PbMgSnTe3 [Imm2]; r2SCAN; cell parameter a 4.434 Å; b 6.366 Å; lattice parameter c 13.35 Å; theoretical density 6.459 g/cm^3; average nearest-neighbour interatomic distance 3.059 Å
CoPtNiAl3 [P4mm]; r2SCAN; cell parameter a 2.842 Å; lattice parameter c 9.253 Å; theoretical density 8.749 g/cm^3; average nearest-neighbour interatomic distance 2.497 Å
MgZn3Zr4Rh4 [I4mm], -2.4% uniaxial strain along [001]; r2SCAN; cell parameter a 4.653 Å; lattice parameter c 18.34 Å; theoretical density 8.342 g/cm^3; average nearest-neighbour interatomic distance 2.711 Å; shortest bond length from Zr to its first coordination sphere 2.737 Å; longest center-to-vertex distance in the Zr coordination polyhedron 3.519 Å
ZnAgAu2 [P4/mmm]; r2SCAN; cell parameter a 3.023 Å; lattice parameter c 7.230 Å; theoretical density 14.26 g/cm^3; average nearest-neighbour interatomic distance 2.748 Å
Zn6Cu2Ag2LuLa [Imm2], under biaxial strain of -0.8% in the (010) plane; r2SCAN; cell parameter a 5.183 Å; b 8.661 Å; lattice parameter c 9.114 Å; theoretical density 8.515 g/cm^3; average nearest-neighbour interatomic distance 2.633 Å; shortest bond length from Lu to its first coordination sphere 2.921 Å
GaTaSeCl4 [C2], -2% strain applied along the [100] axis; r2SCAN+rVV10; cell parameter a 10.76 Å; b 5.692 Å; lattice parameter c 6.522 Å; theoretical density 4.298 g/cm^3; average nearest-neighbour interatomic distance 2.414 Å; shortest bond length from Cl to its first coordination sphere 2.352 Å
BaSb2Al2O7 [R32]; r2SCAN; cell parameter a 5.460 Å; lattice parameter c 24.02 Å; theoretical density 4.392 g/cm^3; average nearest-neighbour interatomic distance 1.871 Å; shortest bond length from Al to its first coordination sphere 1.716 Å; longest center-to-vertex distance in the Al coordination polyhedron 1.767 Å
Ga2In2S5Se [C2]; HSE06; cell parameter a 11.16 Å; b 6.428 Å; lattice parameter c 6.899 Å; theoretical density 4.891 g/cm^3; average nearest-neighbour interatomic distance 2.478 Å; β (conventional cell) 123.5 °
ordered InP0.2As0.8 [I-4m2], under biaxial strain of +1.2% in the (001) plane; r2SCAN; cell parameter a 4.346 Å; lattice parameter c 29.89 Å; theoretical density 5.323 g/cm^3; average nearest-neighbour interatomic distance 2.632 Å; shortest bond length from In to its first coordination sphere 2.593 Å; longest center-to-vertex distance in the In coordination polyhedron 2.649 Å
GaIn4AsSb4 [Imm2], under biaxial strain of +1.2% in the (001) plane; r2SCAN; cell parameter a 4.570 Å; b 4.570 Å; lattice parameter c 31.51 Å; theoretical density 5.505 g/cm^3; average nearest-neighbour interatomic distance 2.752 Å; shortest bond length from Sb to its first coordination sphere 2.707 Å
Sn5Se6 [C2/m]; r2SCAN; cell parameter a 7.187 Å; b 12.44 Å; lattice parameter c 7.205 Å; theoretical density 5.820 g/cm^3; average nearest-neighbour interatomic distance 2.852 Å; β (conventional cell) 109.0 °
Cu2Nb3 [I4/mmm], at a pressure of 4 GPa; r2SCAN; cell parameter a 3.260 Å; lattice parameter c 14.40 Å; theoretical density 8.810 g/cm^3; average nearest-neighbour interatomic distance 2.656 Å; mean distance between the Nb site and its first-shell neighbors 2.889 Å
In2GaTeSe2 [P3m1], -0.8% uniaxial strain along [11-20]; r2SCAN+D3(BJ); cell parameter a 4.036 Å; lattice parameter c 25.39 Å; theoretical density 5.451 g/cm^3; average nearest-neighbour interatomic distance 2.629 Å; shortest bond length from In to its first coordination sphere 2.597 Å; longest center-to-vertex distance in the In coordination polyhedron 2.787 Å
Sn2Cs2Cl5I [Amm2], under biaxial strain of -2% in the (001) plane; HSE06; cell parameter a 5.508 Å; b 11.69 Å; lattice parameter c 11.62 Å; theoretical density 3.583 g/cm^3; average nearest-neighbour interatomic distance 2.885 Å; shortest bond length from Cs to its first coordination sphere 3.549 Å
ordered GaTe0.5Se0.5 [R3m], under biaxial strain of +1.5% in the (0001) plane; HSE06+D3; cell parameter a 3.985 Å; lattice parameter c 24.95 Å; theoretical density 5.025 g/cm^3; average nearest-neighbour interatomic distance 2.517 Å; shortest bond length from Se to its first coordination sphere 2.532 Å; longest center-to-vertex distance in the Se coordination polyhedron 2.532 Å
BaCaAu2Zn2 [C2/m]; PBEsol; cell parameter a 7.948 Å; b 4.574 Å; lattice parameter c 7.808 Å; theoretical density 8.214 g/cm^3; average nearest-neighbour interatomic distance 2.860 Å; avg. distance from Ba to its 14 NNs 3.584 Å
Zr4YO9 [P1]; r2SCAN; cell parameter a 5.196 Å; b 6.050 Å; lattice parameter c 6.311 Å; theoretical density 5.798 g/cm^3; average nearest-neighbour interatomic distance 2.108 Å; shortest bond length from O to its first coordination sphere 2.038 Å
Al2B2P3As [P3m1]; r2SCAN; cell parameter a 3.547 Å; lattice parameter c 12.10 Å; theoretical density 3.067 g/cm^3; average nearest-neighbour interatomic distance 2.127 Å; shortest bond length from B to its first coordination sphere 1.985 Å; longest center-to-vertex distance in the B coordination polyhedron 2.144 Å
wurtzite magnesium selenide; r2SCAN; cell parameter a 4.222 Å; lattice parameter c 6.813 Å; theoretical density 3.260 g/cm^3; average nearest-neighbour interatomic distance 2.574 Å; avg. distance from Mg to its 4 NNs 2.576 Å; vs observed: a = 4.145, c = 6.723 Å (hexagonal); MgSe (rock salt, Fm-3m): density = 4.2 g/cm³
Ge3Se4O2 [P1], under biaxial strain of -1.2% in the (010) plane; r2SCAN; cell parameter a 5.876 Å; b 6.064 Å; lattice parameter c 6.675 Å; theoretical density 4.554 g/cm^3; average nearest-neighbour interatomic distance 2.037 Å; shortest bond length from Ge to its first coordination sphere 1.768 Å
Ir3S8 [R-3]; r2SCAN; cell parameter a 7.993 Å; lattice parameter c 9.979 Å; theoretical density 7.516 g/cm^3; average nearest-neighbour interatomic distance 2.222 Å
TaZr3C2N2 [R-3m], under biaxial strain of +3% in the (0001) plane; r2SCAN; cell parameter a 3.339 Å; lattice parameter c 31.14 Å; theoretical density 8.397 g/cm^3; average nearest-neighbour interatomic distance 2.305 Å; shortest bond length from C to its first coordination sphere 2.289 Å; longest center-to-vertex distance in the C coordination polyhedron 2.321 Å
monoclinic dicopper tin trisulfide, at a pressure of 9 GPa; PBEsol; cell parameter a 6.402 Å; b 11.07 Å; lattice parameter c 6.406 Å; theoretical density 5.314 g/cm^3; average nearest-neighbour interatomic distance 2.223 Å; shortest bond length from Sn to its first coordination sphere 2.363 Å; vs observed: Cu2SnS3 (Cc): a = 6.65, b = 11.53, c = 6.66 Å (powder, on the paper's own axes); Cu2SnS3 (monoclinic, Cc) at ambient pressure: density = 4.708 g/cm³ (X-ray density)
Al6As5Sb [C222], at a pressure of 2 GPa; r2SCAN; cell parameter a 5.713 Å; b 17.11 Å; lattice parameter c 5.713 Å; theoretical density 3.914 g/cm^3; average nearest-neighbour interatomic distance 2.457 Å; shortest bond length from As to its first coordination sphere 2.442 Å
silver diphosphide [P21/c], under biaxial strain of +2% in the (100) plane; r2SCAN; cell parameter a 6.114 Å; b 5.186 Å; lattice parameter c 8.000 Å; theoretical density 4.835 g/cm^3; average nearest-neighbour interatomic distance 2.312 Å; shortest bond length from P to its first coordination sphere 2.210 Å; vs observed: AgP2 (P21/c): a = 6.217, b = 5.059, c = 7.806 Å (on the paper's own axes); unstrained AgP2 (P21/c): density = 5.01 g/cm³
ordered Mg0.5Zn0.5Te [I-42d], under biaxial strain of +1% in the (110) plane; HSE06; cell parameter a 6.330 Å; lattice parameter c 12.67 Å; theoretical density 4.513 g/cm^3; average nearest-neighbour interatomic distance 2.707 Å; shortest bond length from Zn to its first coordination sphere 2.677 Å; longest center-to-vertex distance in the Zn coordination polyhedron 2.687 Å
Ba4SeTe3 [Pmmm], -0.8% biaxial strain in the (001) plane; r2SCAN; cell parameter a 4.873 Å; b 6.919 Å; lattice parameter c 9.917 Å; theoretical density 5.021 g/cm^3; average nearest-neighbour interatomic distance 3.433 Å; shortest bond length from Te to its first coordination sphere 3.460 Å
SrHfP2O8 [C2/m]; r2SCAN; cell parameter a 8.317 Å; b 5.319 Å; lattice parameter c 7.528 Å; theoretical density 4.552 g/cm^3; average nearest-neighbour interatomic distance 1.660 Å; β (conventional cell) 92.36 °
rhombohedral AlBiO3; r2SCAN; cell parameter a 5.369 Å; lattice parameter c 13.32 Å; theoretical density 8.504 g/cm^3; average nearest-neighbour interatomic distance 1.961 Å; vs observed: a = 5.375, c = 13.391 Å (powder), density = 8.201 g/cm³ (perovskite, from unit-cell volume)
ordered In0.6Al0.4P [I-4m2]; HSE06; cell parameter a 4.048 Å; lattice parameter c 28.66 Å; theoretical density 3.913 g/cm^3; average nearest-neighbour interatomic distance 2.465 Å
barium metaniobate [C2/m], -2.4% strain applied along the [001] axis; HSE06; cell parameter a 9.980 Å; b 3.912 Å; lattice parameter c 7.657 Å; theoretical density 5.023 g/cm^3; average nearest-neighbour interatomic distance 1.940 Å; shortest bond length from O to its first coordination sphere 1.792 Å; vs observed: unstrained BaNb2O6 (phase not stated): density = 5.44 g/cm³
magnesium telluride [F-43m]; r2SCAN; cell parameter a 6.460 Å; theoretical density 3.742 g/cm^3; average nearest-neighbour interatomic distance 2.797 Å; shortest Mg nearest-neighbor distance 2.797 Å; vs observed: a = 6.42 Å (zincblende); MgTe (wurtzite, P63mc): density = 3.85 g/cm³